{"compound": "BaZrAs2O8", "space_group": "C2/m", "method": "DFT-HSE06", "computed minimum direct band gap [eV]": 5.73, "computed band gap with SOC [eV]": 5.73}
{"compound": "ordered AgGaSe0.5S1.5", "space_group": "C2", "method": "DFT-HSE06", "computed minimum direct band gap [eV]": 2.03, "computed band gap with SOC [eV]": 2.02}
{"compound": "PuCs2Br5Cl", "space_group": "I4mm", "method": "DFT-HSE06", "computed minimum direct band gap [eV]": 2.46}
{"compound": "HgCu2SiTe2Se2", "space_group": "Fmm2", "method": "DFT-HSE06", "computed minimum direct band gap [eV]": 0.86, "computed band gap with SOC [eV]": 0.59, "computed minimum direct band gap with spin-orbit coupling [eV]": 0.72}
{"compound": "CdMg2O3", "space_group": "P-3m1", "method": "DFT-HSE06", "computed minimum direct band gap [eV]": 3.81, "computed band gap with SOC [eV]": 3.65}
{"compound": "Ca4LiB3N6", "space_group": "Im-3m", "method": "DFT-HSE06", "computed minimum direct band gap [eV]": 4.18, "computed band gap with SOC [eV]": 3.35}
{"compound": "Sr6AsP3", "space_group": "P21/c", "method": "DFT-HSE06", "computed minimum direct band gap [eV]": 1.60, "computed band gap with SOC [eV]": 1.59}
{"compound": "SnCaN2", "space_group": "I-42d", "method": "DFT-HSE06", "computed minimum direct band gap [eV]": 2.31, "computed band gap with SOC [eV]": 2.32, "computed minimum direct band gap with spin-orbit coupling [eV]": 2.32, "experimental value": "SnCaN2 (R-3m): band gap = 2.3 eV (UV-vis diffuse reflectance)"}
{"compound": "C4H3N3O4Zn", "space_group": "Pca21", "method": "DFT-HSE06", "computed minimum direct band gap [eV]": 3.35, "computed band gap with SOC [eV]": 3.35}
{"compound": "TaCr3Ag2S8", "space_group": "Pmna", "method": "DFT-r2SCAN", "computed minimum direct band gap [eV]": 0.48, "computed band gap with SOC [eV]": 0.47}
{"compound": "K2Fr3H5", "space_group": "C2/m", "method": "DFT-HSE06", "computed minimum direct band gap [eV]": 3.07, "computed band gap with SOC [eV]": 3.03, "computed minimum direct band gap with spin-orbit coupling [eV]": 3.03}
{"compound": "clinokurchatovite (MgCaB2O5)", "method": "DFT-r2SCAN", "computed minimum direct band gap [eV]": 6.25}
{"compound": "monoclinic iron phosphate", "space_group": "P21/c", "method": "DFT-HSE06", "computed minimum direct band gap [eV]": 4.19}
{"compound": "C11H11ClN2O2S", "space_group": "P-1", "method": "DFT-HSE06", "computed minimum direct band gap [eV]": 3.95, "computed band gap with SOC [eV]": 3.91}
{"compound": "double perovskite YNaCs2Br6", "method": "DFT-HSE06", "computed minimum direct band gap [eV]": 5.45, "computed band gap with SOC [eV]": 5.33, "computed minimum direct band gap with spin-orbit coupling [eV]": 5.33}
{"compound": "PrNdO2S", "space_group": "P3m1", "method": "DFT-HSE06", "remark": "4f levels left out", "computed minimum direct band gap [eV]": 4.51}